Calculated properties

monoclinic BiInSb2S6 (space group Cm), at a pressure of 2 GPa; PBEsol+D3(BJ); computed band gap: 0.67 eV
tetragonal Ba5Bi2OS (space group P4/mmm); r2SCAN; mean electron effective mass: 0.26 electron masses
orthorhombic FeRhPt4 (space group Amm2), fixed FeRhNi4 cell; HSE06; density of states within about 0.2 eV of the Fermi level: 0.398 states/eV per atom; spin polarisation near the Fermi level: -29.53 %; largest spin moment on one atom: 3.474 μB
orthorhombic CrSi2 (space group Fddd), under biaxial strain of +1% in the (001) plane; r²SCAN+rVV10; volume: 11.6 Å³ per atom [experiment: unstrained CrSi2 (P6422): volume = 12.02 Å³/atom (diffraction)]
trigonal SrCa2N2 (space group P-3m1); PBEsol; formation energy: -0.75 eV per atom
trigonal Cs2LiInCl6 (space group P-3m1), uniaxial strain ε = -0.75% along [1-100]; r2SCAN; volume: 28.9 Å³ per atom [experiment: unstrained Cs2LiInCl6 (R-3m): volume = 28.02 Å³/atom (diffraction)]
trigonal BeCd2Te3 (space group P3m1), under biaxial strain of +2.4% in the (0001) plane; LDA (VWN); computed smallest direct gap: 0.851 eV
CaNiAg (space group Imma); MACE-MPA-0 (machine-learned potential); shear modulus (Hill average): 29.96 GPa; Young's modulus (Hill average): 77.38 GPa; Poisson's ratio (Hill average): 0.291; longitudinal speed of sound in a polycrystal: 4.112 km/s; transverse speed of sound in a polycrystal: 2.231 km/s; elastic Debye temperature: 277.7 K
orthorhombic Zr2Zn3Si (space group Pmm2), fixed Zr2Zn3Ga cell; r2SCAN; density of states within about 0.2 eV of the Fermi level: 0.408 states/eV per atom
tetragonal Ti2Pt2NiCuAl2 (space group P-4m2); r2SCAN; volume: 14.1 Å³ per atom
Y2Ga (space group I4/mmm); PBEsol; elastic Debye temperature: 283.7 K
triclinic Zn2Ge2P2SbAs (space group P1), under biaxial strain of +0.8% in the (001) plane; HSE06; lowest optical phonon at the zone centre (negative if imaginary): 76.34 cm⁻¹
trigonal CsLiZnO2 (space group P3m1); PBEsol; lowest optical phonon at the zone centre (negative if imaginary): 62.40 cm⁻¹; mean electronic relative permittivity: 4.310; mean lattice thermal conductivity at 300 K: 3.612 W/(m K); lattice thermal conductivity across the c axis at 300 K: 4.169 W/(m K); lattice thermal conductivity along the c axis at 300 K: 2.499 W/(m K); mean lattice thermal conductivity at 300 K with a single isotope of each element: 3.625 W/(m K)
MoTe2 (space group P-6m2); DD-PBE0; computed band gap: 1.37 eV [experiment: MoTe2 (P63/mmc): band gap = 1.0 eV (indirect, bulk)]
triclinic Ta5W (space group P-1); PBEsol; volume: 17.3 Å³ per atom
trigonal MoRuIrO6 (space group P3m1); r2SCAN; lowest optical phonon at the zone centre (negative if imaginary): 151.0 cm⁻¹
rhombohedral ScAlN2 (space group R-3m), at a pressure of 8 GPa; LAK; volume: 9.7 Å³ per atom
monoclinic GaNbO4 (space group C2/m), under biaxial strain of +1.5% in the (001) plane; HSE06; computed smallest direct gap: 5.304 eV
monoclinic CuV2Te4 (space group C2/m); r2SCAN; lowest optical phonon at the zone centre (negative if imaginary): 42.73 cm⁻¹
tetragonal Sc3CoNiPt (space group I4/mmm); HSE06 (remark: doubtful); energy of mixing from Sc3CoNi2 and Sc3CoPt2 in the P4/mmm structure: -20.57 meV/atom
tetragonal Al8As7Sb (space group P-4m2); r2SCAN; mean electron effective mass: 0.25 electron masses
hexagonal BaGaSi (space group P-6m2); PBEsol; resistivity at 300 K: 126.1 μΩ cm
AgCu2I4 (space group P-42m); r²SCAN+SOC (remark: doubtful: it includes the strain energy of another functional's geometry); formation energy: -0.37 eV per atom
Mg4CdS5 (space group I-4m2); LDA; formation energy: -1.35 eV per atom
monoclinic Na3In3Se2S4 (space group C2/m); r2SCAN; formation energy: -1.07 eV per atom
hexagonal ScAuSn (space group P63mc); LAK (remark: doubtful: it includes the strain energy of another functional's geometry); formation energy: -0.60 eV per atom
HgZn3Se2Te2 (space group R3m); LDA; computed band gap: 0.00 eV
orthorhombic In2BiSbS6 (space group Pmn21), under biaxial strain of +0.75% in the (100) plane; HSE06; computed smallest direct gap: 2.441 eV; energy relative to the unstrained cell: 0.397 meV/atom; mean in-plane stress, positive in tension: 0.346 GPa
BaTiP2O8 (space group P-3m1); PBEsol; elastic constant C33: 84.21 GPa; elastic constant C44: 40.88 GPa; Poisson's ratio (Hill average): 0.274; longitudinal speed of sound in a polycrystal: 5.977 km/s; transverse speed of sound in a polycrystal: 3.337 km/s; elastic Debye temperature: 459.2 K
monoclinic Na2TlInBr4 (space group P2/m), uniaxial strain ε = +3% along [100]; N12-SX; computed smallest direct gap: 3.487 eV
monoclinic FeCo2Ni5 (space group P2/m); optB88-vdW (remark: doubtful: it includes the strain energy of another functional's geometry); formation energy: -0.01 eV per atom
tetragonal BaPtZn2Ge (space group I4mm); HSE06; formation energy: -0.58 eV per atom